First-principles data

tetragonal LaRu$_2$Si$_2$ (lanthanum ruthenium silicide) [P4/nmm] by r2SCAN meta-GGA → volume 17.6 Å³ per atom
rhombohedral Li-Cu-Al compound Li$_2$CuAl [R-3m] by r²SCAN+rVV10 → E$_f$ -0.14 eV atom⁻¹
hexagonal ThPtSb (thorium platinum antimonide) [P-6m2] by r2SCAN meta-GGA → E$_f$ -1.15 eV atom⁻¹
monoclinic AsO$_2$ [C2/c] by an independent-particle absorption spectrum (r²SCAN, shifted to G0W0's gap) → birefringence value (Δn) at λ = 230 nm 0.247, 230 nm refractive index 2.55, theoretical blueshift of the optical absorption onset from the electronic band gap 0.28 eV
CuHgSe2 [P-4m2] by DFT (PBEsol) → Allen–Dynes logarithmic average frequency 7.4 meV, clean-limit London penetration depth 66 nm, ξ$_0$ (clean limit) 364 nm, electron–phonon coupling constant times mean square phonon energy 102 meV²
hexagonal W-Re-Al compound WRe$_2$Al [P6$_3$/mmc] by r2SCAN meta-GGA → E$_f$ 0.13 eV atom⁻¹
monoclinic Na$_4$P$_2$S$_6$ [C2/m] by r2SCAN meta-GGA → total magnetic moment per atom 0.00 Bohr magnetons per atom
defect stannite HgIn$_2$Te$_4$ by r²SCAN+rVV10 → volume 35.0 Å³ per atom; vs experiment: HgIn2Te4 (I-4): volume 33.81 Å³/atom (diffraction)
tetragonal AsKMn$_2$S [I4mm] by r2SCAN meta-GGA → total magnetic moment per atom 0.00 Bohr magnetons per atom
rhombohedral B$_2$Bi$_2$O$_8$Th [R-3m] by r²SCAN+rVV10 → total magnetic moment per atom 0.00 Bohr magnetons per atom
orthorhombic Lu-Ni-Cd compound LuNiCd$_5$ [Cmcm] by r2SCAN meta-GGA → E$_f$ -0.17 eV atom⁻¹
Li2IrGa [F-43m] by DFT (PBEsol) → electron-phonon resistivity at 300 K along the direction of highest conductivity 6.75 μΩ cm, resistivity anisotropy ρ$_{max}$/ρ$_{min}$ 1.00, resistivity of a square wire of width 8 nm at 300 K 21.3 μΩ cm
monoclinic O$_6$Se$_2$Sn [P2$_1$/c] by r2SCAN meta-GGA → total magnetic moment per atom 0.00 Bohr magnetons per atom
ThCu2P2 [P-3m1] by r²SCAN+rVV10 → D$_{calc}$ 7.82 g/cm^3, decomposition energy ΔE$_d$ (compound minus competing phases) 37 meV atom⁻¹, E$_{coh}$ 5.21 eV atom⁻¹
antiperovskite Sc3InN [Pm-3m] by r2SCAN meta-GGA → D$_{calc}$ 4.94 g/cm^3, decomposition energy ΔE$_d$ (compound minus competing phases) -112 meV atom⁻¹, total density of states (TDOS) at E$_F$ 0.47 per eV per atom
LiBe2F5 [P21] by r²SCAN+rVV10 → volume 10.6 Å³ per atom
trigonal N$_2$SSc$_3$ [P-3m1] by r2SCAN meta-GGA → r2SCAN resistivity of a square wire of width 8 nm at 300 K 26.5 μΩ cm
hexagonal Ba-Sr-Ni-Cu compound BaSrNiCu [P6$_3$mc] by r2SCAN meta-GGA → volume 32.0 Å³ per atom
ZrTa2 [I4/mmm] by r²SCAN+rVV10 → theoretical bandgap 0.00 eV
trigonal Mg$_3$P$_2$ (magnesium phosphide) [P-3m1] by r2SCAN meta-GGA → volume 19.4 Å³ per atom; vs experiment: Mg3P2 (Pn-3m): volume 20.75 Å³/atom (diffraction)
trigonal NaCaScF$_6$ (sodium calcium scandium fluoride) [P3], compare: mixture by RPBE against the same mixture → energy above the competing-phase mixture (RPBE) 26 meV atom⁻¹
orthorhombic Ba-Ca-Pt-Au compound BaCa$_2$PtAu$_3$ [Imm2] by DFT (PBE) → D$_{calc}$ 9.01 g/cm^3, decomposition energy ΔE$_d$ (compound minus competing phases) 41 meV atom⁻¹, E$_{coh}$ 3.69 eV atom⁻¹, total density of states (TDOS) at E$_F$ 0.35 per eV per atom
orthorhombic VAs (vanadium arsenide) [Cmcm] by r2SCAN meta-GGA → volume 16.4 Å³ per atom
RbLiTiO3 [Cmcm] by DFT (PBEsol) → high-frequency dielectric constant 3.72, frequency of the lowest Γ-point optical mode 64 cm⁻¹, max. Gamma-point phonon frequency (incl. LO/TO splitting) 859 cm⁻¹, inverse effective dielectric constant (1/ε$_∞$ − 1/ε_0) 0.197
cubic Y$_3$InO (yttrium indium oxide) [Pm-3m] by linear response in PBEsol → λ$_e$-ph 0.33
cubic Ti-Ta-Re compound TiTa$_2$Re [Fm-3m] by PET-OMAD → temperature derivative of pressure at constant volume and 300 K from a machine-learned interatomic potential 3.89 MPa/K
BeRh2O4 [Fd-3m] by G₀W₀@r²SCAN → lowest direct r2SCAN+G0W0 bandgap 2.83 eV, r2SCAN-based G0W0 direct–fundamental gap difference 0.15 eV
Li2CdB2 [P-6m2], (0001) surface by r2SCAN meta-GGA → E$_{surf}$ 0.45 J/m2
hexagonal CsAgTe (cesium silver telluride) [P-6m2] by r²SCAN+rVV10 → D$_{calc}$ 5.57 g/cm^3, E$_{coh}$ 2.92 eV atom⁻¹
ZrZnInAl [P4/mmm] by r2SCAN meta-GGA → D$_{calc}$ 6.74 g/cm^3, decomposition energy ΔE$_d$ (compound minus competing phases) 35 meV atom⁻¹, total density of states (TDOS) at E$_F$ 0.28 per eV per atom
Rb2Zn3Te2Se2 [C2] by HSE06 with spin-orbit coupling → fraction of the CBM spin texture along a single axis (HSE06) 98 %, HSE06 spin splitting at the conduction band minimum 3 meV, bandgap calculated using HSE06 with SOC 1.98 eV, single-axis spin fraction at the valence band edge in HSE06 97 %, VB-edge spin splitting Δ$_v$ from HSE06 2 meV, α$_R$ (CBM, HSE06) 0.27 eV Å
hexagonal Zr-Nb-Ni-Bi compound Zr$_3$Nb$_2$NiBi$_3$ [P6$_3$/mcm] by r2SCAN meta-GGA → volume 20.7 Å³ per atom